Simulation summary

Ag$_{2}$Ni$_{3}$Zn (space group P4/mmm, tetragonal)
functional: r2SCAN
atomic volume: 13.0 Å^3/atom

α-quartz germanium oxide (space group P3$_{1}$21, trigonal), uniaxial strain ∥ [1$\bar{1}$00]: +1.6%
functional: rigid-ion Morse (force field)
atomic volume: 17.0 Å^3/atom
lab value: unstrained GeO2 (P3221): volume = 13.53 Å³/atom (diffraction)

wolframite-type InVO4 (space group P2/c), +3% biaxial strain in the (001) plane
functional: r2SCAN+rVV10
atomic volume: 11.3 Å^3/atom
lab value: unstrained InVO4 (Cmcm): volume = 13.53 Å³/atom (diffraction)

Y2NiZnC (space group P4/mmm)
functional: r2SCAN
atomic volume: 18.1 Å^3/atom

Sr3PBr3 (space group Pm-3m)
functional: r2SCAN
atomic volume: 34.0 Å^3/atom

ordered In$_{0.75}$Ga$_{0.25}$As (space group P$\bar{4}$m2, tetragonal), biaxially strained by +0.75% in the (110) plane
functional: PET-OMAD-S (machine-learned potential)
atomic volume: 27.0 Å^3/atom

stannite-type CZGeS
functional: HISS
atomic volume: 18.6 Å^3/atom

BaSrSeSO$_{8}$ (space group P3m1, trigonal)
functional: r2SCAN
atomic volume: 17.8 Å^3/atom

Fe$_{3}$Al$_{2}$Sn (space group P$\bar{3}$m1, trigonal)
functional: PET-OMat-S (machine-learned potential)
atomic volume: 13.0 Å^3/atom

Mg$_{3}$Sc$_{2}$Ru (space group P4/mmm, tetragonal)
functional: TM
atomic volume: 20.5 Å^3/atom

Pb$_{2}$FeO$_{2}$F$_{2}$ (space group I4/mmm, tetragonal)
functional: PET-OMat-S (machine-learned potential)
atomic volume: 16.2 Å^3/atom

ordered Hf$_{0.25}$Ti$_{0.75}$N (space group I4/mmm, tetragonal)
functional: GFN1-xTB (tight binding)
atomic volume: 9.4 Å^3/atom

TiGe (space group P2$_{1}$3, cubic)
functional: HSE06
atomic volume: 16.1 Å^3/atom

MgHg$_{2}$WN$_{4}$ (space group I$\bar{4}$2m, tetragonal)
functional: PBEsol
atomic volume: 14.8 Å^3/atom

ordered Ge$_{1.5}$Si$_{1.5}$C (space group Pmm2, orthorhombic), at 3 gigapascals
functional: SevenNet-0 (machine-learned potential)
remark: doubtful: it relaxed to a cell whose proportions differ from the given one's by over 8%
atomic volume: 15.4 Å^3/atom

ordered Zr$_{0.5}$Ti$_{0.5}$NiGe$_{2}$ (space group P4mm, tetragonal), at 15 gigapascals
functional: r2SCAN
atomic volume: 14.0 Å^3/atom

Hf$_{2}$Ta$_{2}$CN$_{3}$ (space group Pmmm, orthorhombic)
functional: PBEsol
atomic volume: 11.1 Å^3/atom

B7NP6 (space group I-4m2)
functional: PET-OMAD-S (machine-learned potential)
atomic volume: 10.7 Å^3/atom

Ag$_{2}$NaIrH$_{6}$ (space group Fm$\bar{3}$m, cubic)
functional: r2SCAN
atomic volume: 9.9 Å^3/atom

LiCa4P3N6 (space group Im-3m)
functional: SCAN
atomic volume: 14.6 Å^3/atom

MgAl2Se4 (space group I-42m), +3% biaxial strain in the (001) plane
functional: r2SCAN
atomic volume: 26.0 Å^3/atom

Mn2FeGa (space group F-43m), -1% biaxial strain in the (001) plane
functional: PBEsol
remark: doubtful
atomic volume: 11.3 Å^3/atom

ordered CsSnBr$_{2.5}$Cl$_{0.5}$ (space group Pmc2$_{1}$, orthorhombic)
functional: HSE06
atomic volume: 37.8 Å^3/atom

SnHgS$_{2}$ (space group R$\bar{3}$m, rhombohedral)
functional: N12
atomic volume: 27.1 Å^3/atom

CrB-type zirconium monosilicide, biaxially strained by +1% in the (010) plane
functional: HSE06
atomic volume: 17.7 Å^3/atom
lab value: unstrained ZrSi (Cmcm): volume = 17.49 Å³/atom (diffraction)

Pd$_{6}$Pt$_{2}$Ag (space group Immm, orthorhombic)
functional: HSE12s
atomic volume: 15.2 Å^3/atom

Cd$_{2}$PdCuP$_{2}$ (space group P$\bar{6}$m2, hexagonal)
functional: AM05
atomic volume: 17.1 Å^3/atom

Y2Al (space group I4/mcm)
functional: MACE-MPA-0 (machine-learned potential)
atomic volume: 27.7 Å^3/atom

Fr2LuInI6 (space group Fm-3m)
functional: PET-MAD-S 1.6 (machine-learned potential)
atomic volume: 49.6 Å^3/atom

ordered In$_{0.6}$Al$_{0.4}$As$_{0.2}$Sb$_{0.8}$ (space group R3m, rhombohedral), at 4.5 gigapascals
functional: r2SCAN
atomic volume: 29.2 Å^3/atom

GaAl$_{5}$As$_{6}$ (space group C222, orthorhombic)
functional: PBEsol
atomic volume: 22.9 Å^3/atom

Be4Se3S (space group Amm2)
functional: PBEsol
atomic volume: 16.9 Å^3/atom